{"formula": "hexagonal La2O3", "sg": "P-3m1, no. 164", "case": "uniaxially strained by +1% along [11-20]", "xc": "PBEsol", "lowest optical phonon frequency at Γ (imaginary shown as negative) [cm-1]": 103.7, "orientation-averaged phonon thermal conductivity at 300 K [W m-1 K-1]": 3.645, "in-plane (⊥ c) lattice thermal conductivity at 300 K [W m-1 K-1]": 3.685, "c-axis phonon thermal conductivity κph at T = 300 K [W m-1 K-1]": 3.566, "isotopically pure lattice thermal conductivity κ_pure at 300 K, averaged over x, y and z [W m-1 K-1]": 3.646}
{"formula": "IrO2", "sg": "P42/mnm", "case": "+1.2% biaxial strain in the (001) plane", "experiment": "unstrained IrO2 (rutile, P42/mnm): band gap = 0 eV (metallic, no gap)", "xc": "BLYP", "calculated electronic band gap [eV]": 0.00}
{"formula": "otavite (CdCO3)", "xc": "PBEsol", "directional harmonic mean hole mass ⟨1/mh*⟩⁻¹ [m_e]": 1.643}
{"formula": "m-ZrO2", "case": "external pressure of 6 GPa", "xc": "PBEsol", "remark": "doubtful", "electron band mass [m_e]": 1.46}
{"formula": "Hf2ZrTiN4", "sg": "P4mm, no. 99", "xc": "PBEsol", "K0 [GPa]": 276}
{"formula": "Ru2IrNi", "sg": "P3m1, no. 156", "xc": "PBEsol", "lowest optical phonon frequency at Γ (imaginary shown as negative) [cm-1]": 108.9, "phonon-limited in-plane resistivity ρab at 300 K [μΩ·cm]": 9.178, "c-axis resistivity due to electron-phonon scattering at 300 K [μΩ·cm]": 10.15, "λ": 0.330, "electron mean free path at 300 K [nm]": 6.882}
{"formula": "ScGaAlN3", "sg": "P3m1, no. 156", "case": "constrained to the ScInAlN3 lattice", "xc": "PBE", "electron band mass [m_e]": 0.47}
{"formula": "Cu", "sg": "Fm-3m, no. 225", "experiment": "band gap = 0 eV (a metal, no gap)", "xc": "PBE+D3", "calculated electronic band gap [eV]": 0.00}
{"formula": "CaAl2Si2-type BaMg2As2", "xc": "HSE06@PBE", "calculated direct band gap [eV]": 2.257}
{"formula": "TiNbMoAl", "sg": "F-43m, no. 216", "case": "constrained to the TiNbMoRu lattice", "xc": "revPBE", "average Fermi velocity [10⁵ m/s]": 2.471}
{"formula": "SnSi3", "sg": "P3m1, no. 156", "case": "(0001)-plane biaxial strain: -0.8%", "xc": "PBEsol", "elastic stiffness constant C44 [GPa]": 35.22, "strain energy Es [meV atom⁻¹]": 1.719, "average in-plane normal stress (+ tensile, − compressive) [GPa]": -1.478, "Poisson's ratio (Hill)": 0.277, "longitudinal wave speed cL in a polycrystal [km s⁻¹]": 5.996, "aggregate shear-wave velocity VS [km s⁻¹]": 3.331}
{"formula": "rutile SnO2", "case": "external pressure of 12 GPa", "experiment": "SnO2 (rutile, P42/mnm) at ambient pressure: band gap = 3.8 eV (powder, UV-vis-NIR diffuse reflectance)", "xc": "LAK", "calculated direct band gap [eV]": 2.565}
{"formula": "HfTaCN", "sg": "P3m1, no. 156", "xc": "r²SCAN", "heat of formation [eV atom⁻¹]": -1.21}
{"formula": "BeO", "sg": "P4_2/mnm, no. 136", "case": "sheared by +1.5% between the [100] and [001] axes", "xc": "r²SCAN", "strain energy Es [meV atom⁻¹]": 0.695, "shear stress σs [GPa]": 2.079}
{"formula": "cubic ReO3", "sg": "Pm-3m, no. 221", "experiment": "volume = 13.02 Å³/atom (diffraction)", "xc": "PBE", "V/N [Å3/atom]": 13.5}
{"formula": "Ga2AlAs3", "sg": "I-4m2, no. 119", "xc": "PBE0", "calculated direct band gap [eV]": 2.324}